Zr3PbO8 [I-42m] | vdW-DF-cx | calculated widest gap near the Fermi level 2.447 eV | calculated gap between filled and empty levels 2.447 eV
Na4Ag2SbBi [Amm2] | RS-DDH | calculated widest gap near the Fermi level 0.923 eV | calculated gap between filled and empty levels 0.923 eV
Cs2Hg3Se4 [C2/m] | DFT-HSE06 | calculated widest gap near the Fermi level 2.165 eV | calculated gap between filled and empty levels 2.165 eV; vs lab value: Cs2Hg3Se4 (Ibam): band gap = 2.6 eV
TiPtSe4, two-dimensional (2D) nanosheet | DFT-HSE06 | calculated widest gap near the Fermi level 1.187 eV | calculated gap between filled and empty levels 1.187 eV
Ba3CaSe4 [P4/mmm] | DFT-HSE06 | calculated widest gap near the Fermi level 2.783 eV | calculated gap between filled and empty levels 2.783 eV
gamma-WO3, Sc_W (site 1 of 2), 1 of 8 replaced | DFT-HSE06 | calculated widest gap near the Fermi level 1.109 eV | calculated gap between filled and empty levels 0.607 eV | largest spin moment on one atom 0.644 μB; vs lab value: undoped WO3 (P21/c): band gap = 2.8 eV (approximate)
monoclinic Gd2O3, Ce_Gd (site 2 of 3), 1 of 12 replaced | B3PW91 | calculated widest gap near the Fermi level 3.092 eV | net spin moment of the cell 78 μB | largest spin moment on one atom 6.839 μB; vs lab value: Gd2O3 (C2/m): optical gap = 5.1 eV (roughly, at an unstated temperature, by electron energy-loss spectroscopy, on a thinned polycrystal)
triclinic Sr2MgMoO6, P_O (site 1 of 3), 1 of 18 replaced | HISS (remark: doubtful) | calculated widest gap near the Fermi level 1.694 eV; vs lab value: undoped Sr2MgMoO6 (P-1): optical gap = 2.7 eV (at room temperature, from the onset of optical absorption)
La3AgSnS7 [P63], P_S (site 2 of 3), 1 of 14 replaced | DFT-r2SCAN (remark: doubtful) | calculated widest gap near the Fermi level 1.161 eV
BaSc2HfO6 [Pmc21] | HSE12 | calculated widest gap near the Fermi level 5.718 eV | calculated gap between filled and empty levels 5.718 eV
MgCdZn2Te4 [Pm], As substituting for Te (next to 1 Cd, 2 Mg and 1 Zn), 25% As | DFT-HSE06 | calculated widest gap near the Fermi level 1.751 eV | calculated gap between filled and empty levels 0.000 eV
LiSrBO3 [P21/c], Si_B, 1 of 4 replaced | DFT-r2SCAN | calculated widest gap near the Fermi level 1.832 eV | calculated gap between filled and empty levels 1.832 eV; vs lab value: LiSrBO3 (P21/c): optical gap = 5.81 eV (powder, sol-gel phosphor host, Gd-doped samples studied, diffuse reflectance)